DFT results

In the lab, SrS (Fm-3m) at ambient pressure shows a density of 3.643 g/cm³. In the lab, SrS (cubic, Fm-3m) at ambient pressure shows a = 6.02 Å. At the GGA-PBEsol level, rock-salt SrS (Fm-3m) (at 8 GPa) shows a unit-cell parameter a of 5.741 Å, a mass density of 4.202 g cm⁻³, an avg. NN distance r<sub>NN</sub> of 2.870 Å, a shortest center-to-vertex distance in the Sr coordination polyhedron of 2.870 Å, a longest center-to-vertex distance in the Sr coordination polyhedron of 2.870 Å and a (V − V<sub>0</sub>)/V<sub>0</sub> of -11.01 %.
As measured, InP (F-43m) has a = 5.869 Å (cubic) and a density of 4810 kg/m³, or 4.81 g/cm³ (zincblende, 298 K). According to GGA-PBEsol, ZB indium phosphide has a unit-cell parameter a of 5.878 Å, a mass density of 4.768 g cm⁻³, an avg. NN distance r<sub>NN</sub> of 2.545 Å and an avg. distance from P to its 4 NNs of 2.545 Å.
As measured, unstrained ZnSe (F-43m) has a density of 5.27 g/cm³ (300 K). As measured, unstrained ZnSe (cubic, F-43m) has a = 5.67 Å. At the GGA-PBEsol level, sphalerite zinc selenide (biaxial ε<sub>∥</sub> = -1%, (111) plane) shows a unit-cell parameter a of 5.605 Å, a mass density of 5.446 g cm⁻³, an avg. NN distance r<sub>NN</sub> of 2.425 Å, a shortest center-to-vertex distance in the Zn coordination polyhedron of 2.425 Å, a longest center-to-vertex distance in the Zn coordination polyhedron of 2.434 Å and a strain component in the direction normal to (111) of 0.671 %.
At the GGA-PBEsol level, trigonal YGaN<sub>2</sub> (#156) (biaxial ε<sub>∥</sub> = -2.25%, (11-20) plane) shows a unit-cell parameter a of 3.485 Å, a c-axis lattice parameter of 5.327 Å, a mass density of 5.402 g cm⁻³, an avg. NN distance r<sub>NN</sub> of 2.000 Å, a shortest center-to-vertex distance in the N coordination polyhedron of 1.905 Å and a longest center-to-vertex distance in the N coordination polyhedron of 2.295 Å.
As measured, LiIrGa2 (Fm-3m) has a = 6.032 Å (295 K, powder X-ray diffraction). According to GGA-PBEsol, full-Heusler LiIrGa<sub>2</sub> has a unit-cell parameter a of 6.016 Å, a mass density of 10.33 g cm⁻³ and an avg. NN distance r<sub>NN</sub> of 2.605 Å.
In experiments on unstrained CaS (Fm-3m), a = 5.689 Å (powder, X-ray diffraction). In experiments on unstrained CaS (oldhamite, cubic, Fm-3m), the density is 2.59 g/cm³. At the GGA-PBEsol level, rock-salt CaS (Fm-3m) (+0.8% biaxial strain in the (111) plane) shows a unit-cell parameter a of 5.651 Å, a mass density of 2.656 g cm⁻³, an avg. NN distance r<sub>NN</sub> of 2.825 Å, a shortest center-to-vertex distance in the S coordination polyhedron of 2.825 Å, a longest center-to-vertex distance in the S coordination polyhedron of 2.825 Å and a strain component in the direction normal to (111) of -0.587 %.
In the lab, CdAs2O6 (P-31m) at ambient pressure shows a = 4.827, c = 4.866 Å (293 K, diffraction). At the GGA-PBEsol level, CdAs2O6 (P-31m) (at 3 GPa) shows a unit-cell parameter a of 4.879 Å, a c-axis lattice parameter of 4.823 Å, a mass density of 5.983 g cm⁻³, an avg. NN distance r<sub>NN</sub> of 1.902 Å, a shortest center-to-vertex distance in the Cd coordination polyhedron of 2.288 Å and a longest center-to-vertex distance in the Cd coordination polyhedron of 2.288 Å.
Experimentally, unstrained Al (fcc, Fm-3m) has a = 4.05 Å (298 K, X-ray diffraction) and a density of 2.7 g/cm³. According to GGA-PBEsol, cubic aluminum (#225) (biaxial ε<sub>∥</sub> = +0.8%, (111) plane) has a unit-cell parameter a of 4.027 Å, a mass density of 2.744 g cm⁻³, an avg. NN distance r<sub>NN</sub> of 2.834 Å, a shortest center-to-vertex distance in the Al coordination polyhedron of 2.834 Å, a longest center-to-vertex distance in the Al coordination polyhedron of 2.861 Å and a strain component in the direction normal to (111) of -0.650 %.
Measurements on unstrained CaZn2Sb2 (trigonal CaAl2Si2 type, P-3m1) find a = 4.434, c = 7.449 Å (173 K, single crystal x-ray diffraction). According to r²SCAN, CaZn2Sb2 (P-3m1) (+1% biaxial strain in the (0001) plane) has a unit-cell parameter a of 4.485 Å, a c-axis lattice parameter of 7.412 Å, a mass density of 5.328 g cm⁻³, an avg. NN distance r<sub>NN</sub> of 2.811 Å, a shortest center-to-vertex distance in the Zn coordination polyhedron of 2.708 Å and a longest center-to-vertex distance in the Zn coordination polyhedron of 2.781 Å.
As measured, CdBr2 (R-3m) at ambient pressure has a = 3.95 Å and a density of 5.192 g/cm³ (298 K). According to PBE+D3(BJ), CdCl2-type CdBr2 (R-3m) (at 1 GPa) has a unit-cell parameter a of 3.964 Å, a c-axis lattice parameter of 18.37 Å, a mass density of 5.426 g cm⁻³, an avg. NN distance r<sub>NN</sub> of 2.783 Å, a shortest center-to-vertex distance in the Br coordination polyhedron of 2.783 Å and a longest center-to-vertex distance in the Br coordination polyhedron of 2.783 Å.
Experiment gives KSnAs (P63mc) a = 4.103, c = 12.845 Å (diffraction). At the GGA-PBEsol level, hexagonal KSnAs (#186) shows a unit-cell parameter a of 4.105 Å, a c-axis lattice parameter of 12.73 Å, a mass density of 4.161 g cm⁻³ and an avg. NN distance r<sub>NN</sub> of 2.903 Å.
As measured, CaCrO4 (I41/amd) has a = 7.25, c = 6.34 Å (ZrSiO4 type) and a density of 3.14 g/cm³ (chromatite). According to GGA-PBEsol, zircon-type calcium chromate has a unit-cell parameter a of 7.226 Å, a c-axis lattice parameter of 6.222 Å, a mass density of 3.191 g cm⁻³ and an avg. NN distance r<sub>NN</sub> of 1.767 Å.